Computed values

At the DFT-r2SCAN level, monoclinic KH$_{2}$PO$_{3}$Te in Cm, no. 8 shows a lattice constant a of 6.695 Å, a cell length b of 6.445 Å and a c-axis length of 6.441 Å.
According to DFT-PBE, rhombohedral copper indium oxide (CuInO$_{2}$) in R3m, no. 160 has a lattice constant a of 3.481 Å, a c-axis length of 16.34 Å, a volumetric mass density of 6.111 g/cm^3, an average nearest-neighbor distance ⟨d$_{NN}$⟩ of 2.076 Å and a shortest interatomic distance of 2.029 Å.
At the DFT-r2SCAN level, Ge3C in P-6m2 shows a lattice constant a of 3.618 Å and a c-axis length of 12.31 Å.
According to DFT-PBEsol, zinc-blende SiGe has a lattice constant a of 5.540 Å, a volumetric mass density of 3.934 g/cm^3, an average nearest-neighbor distance ⟨d$_{NN}$⟩ of 2.399 Å and an average nearest-neighbor distance around Si (CN = 4) of 2.399 Å.
At the DFT-r2SCAN level, Ti3C2Si in P63/mmc shows a lattice constant a of 3.067 Å and a c-axis length of 17.68 Å. In the lab, it shows a = 3.07, c = 17.67 Å.
At the DFT-PBE level, gallium on the silicon site (site 3 of 11) in monoclinic SnSi$_{11}$ in Cm, no. 8 (1 in 33) shows a lattice constant a of 17.32 Å, a cell length b of 3.880 Å, a c-axis length of 7.905 Å, an average of the 4 shortest interatomic distances from the doping site of 2.506 Å and a relative variation of the volume per atom of 0.175 %.
According to DFT-PBEsol, rhombohedral GaAl$_{2}$B$_{2}$N$_{5}$ in R3m, no. 160 has a lattice constant a of 2.916 Å and a c-axis length of 35.89 Å.
At the DFT-r2SCAN level, orthorhombic SnSi$_{2}$Ge$_{3}$ in Pmn2$_{1}$, no. 31 shows a lattice constant a of 4.050 Å, a cell length b of 12.21 Å and a c-axis length of 5.704 Å.
At the DFT-PBE level, Cs2Se3 in Cmc21 shows a lattice constant a of 8.097 Å, a cell length b of 11.78 Å, a c-axis length of 8.479 Å, a volumetric mass density of 4.128 g/cm^3, an average nearest-neighbor distance ⟨d$_{NN}$⟩ of 2.887 Å and a shortest interatomic distance of 2.404 Å. In experiments on it, a = 8.015, b = 11.406, c = 8.282 Å (diffraction, on the paper's own axes).
According to DFT-PBEsol, tetragonal In$_{2}$SbAs in P-4m2, no. 115 has a lattice constant a of 4.463 Å and a c-axis length of 6.298 Å.
At the DFT-PBEsol level, N substituting for O in MgZnO2 in R-3m (1 in 14) shows a lattice constant a of 3.013 Å, a c-axis length of 14.61 Å, an average of the 6 shortest interatomic distances from the doping site of 2.109 Å and a relative variation of the volume per atom of 0.466 %.
According to PBE+D3(BJ), arsenic on the sulfur site (next to 3 Mo) in hexagonal MoZrS$_{4}$ in P-6m2, no. 187 (1 in 16) has a lattice constant a of 3.360 Å, a c-axis length of 11.78 Å, an average of the 3 shortest interatomic distances from the doping site of 2.586 Å and a relative variation of the volume per atom of -0.706 %.
According to DFT-PBE, arsenic on the silicon site (10-fold site) in rhombohedral RuPdSi$_{4}$ in R-3m, no. 166 (1 in 16) has a lattice constant a of 4.066 Å, a c-axis length of 19.95 Å, an average of the 10 shortest interatomic distances from the doping site of 2.743 Å and a relative variation of the volume per atom of 1.122 %.
According to rev-vdW-DF2, Ta substituting for Mo (site 1 of 4) in Mo4SSe4Te3 in P3m1 (1 in 12) has a lattice constant a of 3.383 Å, an average of the 6 shortest interatomic distances from the doping site of 2.671 Å and a relative variation of the volume per atom of 0.510 %.
At the DFT-PBEsol level, monoclinic InGa$_{3}$As$_{4}$ in Cm, no. 8 shows a lattice constant a of 7.059 Å, a cell length b of 4.075 Å and a c-axis length of 26.84 Å.
According to PBE+D3(BJ), monoclinic TaZrS$_{4}$ in P2/m, no. 10 has a lattice constant a of 5.742 Å, a cell length b of 3.455 Å, a c-axis length of 6.023 Å, a volumetric mass density of 5.564 g/cm^3, an average nearest-neighbor distance ⟨d$_{NN}$⟩ of 2.483 Å and an angle between the a and c axes of the conventional cell of 90.29 °.
According to DFT-PBEsol, chlorine on the tellurium site (site 4 of 4) in a sheet of Ga$_{3}$Te$_{2}$Se (1 in 12) has a lattice constant a of 3.988 Å, a cell length b of 23.00 Å, a z$_{max}$ − z$_{min}$ of the atomic positions of 5.521 Å, an average of the 3 shortest interatomic distances from the doping site of 2.545 Å and a change in the in-plane area per atom of 0.560 %.
At the DFT-PBEsol level, gallium on the aluminum site (next to 7 Al and 5 Ni) in monoclinic Ni$_{3}$Al$_{5}$ in C2/m, no. 12 (1 in 20) shows a lattice constant a of 9.314 Å, a cell length b of 5.419 Å, a c-axis length of 4.399 Å, an average of the 12 shortest interatomic distances from the doping site of 2.645 Å and a relative variation of the volume per atom of -0.027 %.
At the DFT-PBEsol level, a (11-20) film of ZrWC2 (about 9 Å thick (on the ordered crystal's own axes)) shows a lattice constant a of 5.363 Å, a cell length b of 5.391 Å, an average nearest-neighbor distance ⟨d$_{NN}$⟩ of 2.133 Å and a z$_{max}$ − z$_{min}$ of the atomic positions of 7.960 Å.
According to DFT-PBEsol, oP10-iron tetraboride has a lattice constant a of 4.480 Å, a cell length b of 5.274 Å, a c-axis length of 2.991 Å, a volumetric mass density of 4.655 g/cm^3, an average nearest-neighbor distance ⟨d$_{NN}$⟩ of 1.760 Å and a shortest interatomic distance of 1.702 Å. When FeB4 (Pnnm) is measured, a = 4.579, b = 5.298, c = 2.999 Å (orthorhombic Pnnm, single crystal X-ray diffraction, on the paper's own axes).
At the DFT-PBEsol level, HfO2 in P42/nmc shows a lattice constant a of 3.565 Å, a c-axis length of 5.144 Å, a volumetric mass density of 10.69 g/cm^3, an average nearest-neighbor distance ⟨d$_{NN}$⟩ of 2.067 Å and an average nearest-neighbor distance around Hf (CN = 4) of 2.067 Å. Experiment gives HfO2 (phase not stated) a density of 10.2 g/cm³.
At the DFT-PBEsol level, phosphorus on the arsenic site (site 2 of 2) in rhombohedral Sn$_{4}$As$_{3}$ in R-3m, no. 166 (8.33% P) shows a lattice constant a of 4.074 Å, a c-axis length of 35.77 Å, an average of the 6 shortest interatomic distances from the doping site of 2.787 Å and a relative variation of the volume per atom of -0.661 %.
At the DFT-PBE level, a thin film exposing the (001) face of manganous oxide (MnO) (about 11 Å thick) (remark: not the ground state) shows a lattice constant a of 3.144 Å, an average nearest-neighbor distance ⟨d$_{NN}$⟩ of 2.221 Å and a z$_{max}$ − z$_{min}$ of the atomic positions of 8.988 Å.
According to DFT-PBE, aluminum on the silicon site (site 1 of 2) in trigonal TiSi$_{2}$TaC$_{4}$ in P3m1, no. 156 (25% Al) has a lattice constant a of 3.269 Å, a c-axis length of 10.76 Å, an average of the 4 shortest interatomic distances from the doping site of 2.007 Å and a relative variation of the volume per atom of 2.178 %.
According to DFT-PBE, rhombohedral BiRuO$_{3}$ in R3c, no. 161 has a lattice constant a of 5.786 Å, a c-axis length of 12.75 Å, a volumetric mass density of 9.653 g/cm^3, an average nearest-neighbor distance ⟨d$_{NN}$⟩ of 2.126 Å and an average nearest-neighbor distance around Ru (CN = 6) of 2.070 Å.
According to PBE+D3(BJ), Sb substituting for S in NbSeSBr2 in C2/m (1 in 6) has a lattice constant a of 6.572 Å, a cell length b of 11.68 Å, a c-axis length of 6.900 Å, an average distance from the dopant atom to the nearest neighboring atom of 2.532 Å and a relative variation of the volume per atom of 1.753 %.
According to DFT-PBE, MoCrB4 in R-3m has a lattice constant a of 2.972 Å and a c-axis length of 40.17 Å.
According to DFT-PBEsol, Au2PdIn in P4/mmm has a lattice constant a of 4.060 Å, a c-axis length of 4.132 Å, a volumetric mass density of 15.00 g/cm^3, an average nearest-neighbor distance ⟨d$_{NN}$⟩ of 2.871 Å and an average nearest-neighbor distance around In (CN = 12) of 2.888 Å.
At the DFT-PBE level, chlorine on the tellurium site in monoclinic Mg$_{2}$STe in Cm, no. 8 (under +2.4% of biaxial strain in the (11-20) plane (on the ordered crystal's own axes), 1 in 8) shows a lattice constant a of 7.654 Å, a cell length b of 4.217 Å, a c-axis length of 7.187 Å, an average of the 4 shortest interatomic distances from the doping site of 2.842 Å and a relative variation of the volume per atom of -0.227 %.
According to DFT-PBEsol, trigonal TaSiC$_{2}$ in P3m1, no. 156 has a lattice constant a of 3.195 Å, a c-axis length of 5.516 Å, a volumetric mass density of 7.935 g/cm^3, an average nearest-neighbor distance ⟨d$_{NN}$⟩ of 1.956 Å and a shortest interatomic distance of 1.921 Å.
At the DFT-PBEsol level, gallium on the zinc site (site 2 of 2) in orthorhombic CdZn$_{3}$S$_{2}$Te$_{2}$ in Cmm2, no. 35 (under -2% of biaxial strain in the (010) plane ({100} on the underlying tetragonal axes), 8.33% Ga) shows a lattice constant a of 8.053 Å, a cell length b of 8.475 Å, a c-axis length of 5.683 Å and a relative variation of the volume per atom of 0.312 %.
According to DFT-PBE, silicon on the gallium site (site 2 of 2) in triclinic InGa$_{2}$Al$_{3}$N$_{6}$ in P1, no. 1 (1 in 4) has a lattice constant a of 3.196 Å, a cell length b of 5.193 Å, a c-axis length of 8.623 Å, an average of the 4 shortest interatomic distances from the doping site of 1.793 Å and a relative variation of the volume per atom of -0.885 %.